RhGeSi2As3 (space group P1) by r2SCAN+rVV10 -> average volume per atom 18.8 Å3/atom
Tc2AlSi (space group Fm-3m) by PBE -> average volume per atom 13.5 Å3/atom
Sn4As3I (space group Pm-3m) by r2SCAN+rVV10 -> average volume per atom 26.6 Å3/atom
LiHgBi (space group F-43m) by r2SCAN -> average volume per atom 27.3 Å3/atom
KVF6 (space group R-3) by r2SCAN+rVV10 -> average volume per atom 13.3 Å3/atom
Ga3Al (space group Pm-3m) by r2SCAN -> average volume per atom 17.2 Å3/atom
TlBiTe2 (space group R-3m) by r2SCAN -> average volume per atom 35.7 Å3/atom
Ga2NbS2 (space group R3m) by LDA -> average volume per atom 18.4 Å3/atom
CuSe (space group P63mc) by r2SCAN -> average volume per atom 20.1 Å3/atom; vs measured: CuSe (P63/mmc): volume = 19.31 Å³/atom (diffraction)
K3OBr (space group P63/mmc) by vdW-DF-cx -> average volume per atom 29.3 Å3/atom
NaMo6S8 (space group P-1) by r2SCAN -> average volume per atom 19.8 Å3/atom
Ca2InS2Br3 (space group C2/m) by r2SCAN -> average volume per atom 30.1 Å3/atom